Calculated properties

crystal & space group & case & theory & remark & result & experiment \\
\hline
cubic HfN & Fm-3m & - & TPSS & - & DOS near EF (about ±0.4 eV) 0.278 states/eV per atom & - \\
NiAs-type PtSn & P6_3/mmc & (11-20) face, 8.2 Å film & DFT-LDA & doubtful: it includes the strain energy of another functional's geometry & E_surf 1.3 J m-2 & - \\
trigonal Mg2Zn4S3Se3 & P3m1 & Ga on the Zn site (site 2 of 4), 1 in 12 & GGA-PBEsol & doubtful: the moment doesn't fit the electron count, so bands are partly filled on this k-mesh & total spin moment ms of the cell 0.875 Bohr magnetons; largest atomic spin magnetic moment 0.240 Bohr magnetons & - \\
tetragonal TiNbN2 & I4_1/amd & S on the N site, 6.25% S & GGA-PBEsol & - & DOS near EF (about ±0.4 eV) 0.426 states/eV per atom & - \\
ZnWO4 & P2/c & - & HSE06@PBE & - & computed energy gap 4.7 eV & - \\
orthorhombic HfWO4 & Cmmm & - & r2SCAN+rVV10 & - & DOS near EF (about ±0.2 eV) 0.734 states/eV per atom & - \\
orthorhombic Al3P2As & Imm2 & Sn on the Al site (next to 2 As and 2 P), 1 in 15 & GGA-PBEsol & - & energy of substitution 1.8 eV & - \\
cubic Ti & Fm-3m & (110) face, 14.3 Å film & GGA-PBEsol & - & work function 3.4 eV & Ti (P63/mmc): work function 4.17 eV (photoelectric) \\
AlN & - & neutral vacancy on the N sublattice, under +2.4% of biaxial strain in the (0001) plane, 48-atom cell, N-rich & GGA-PBEsol & - & formation energy E_f 6.0 eV & - \\
trigonal Cd2ZnTe3 & P3m1 & - & HSE06@PBE & - & computed energy gap 1.3 eV & - \\
rhombohedral ordered AlP0.5Sb0.5 & R3m & (11-20) face, 8.2 Å film & PW91 & - & electron affinity 4.1 eV & - \\
HfZrTiN3 & Imm2 & - & DFT-LDA & doubtful: it includes the strain energy of another functional's geometry & formation energy per atom -2.4 eV/atom & - \\
trigonal NbVN2 & P3m1 & - & GGA-PBEsol & - & mean atomic volume 12 Å³/atom & - \\
rhombohedral CoPtSi4 & R-3m & (11-20) face, 5.8 Å film & GGA-PBE & - & E_surf 1.4 J m-2 & - \\
monoclinic MgSiO3 & C2/m & - & SevenNet-0 (machine-learned potential) & without LO-TO splitting & highest phonon wavenumber at q = 0 (without LO–TO splitting) 1007 cm-1 & MgSiO3 (R-3): highest zone-centre phonon 802 cm⁻¹ (powder, 293 K, Raman spectroscopy) \\
BiSb3Se3Te3 & - & isolated sheet & HSE & doubtful & electron affinity 4.6 eV & - \\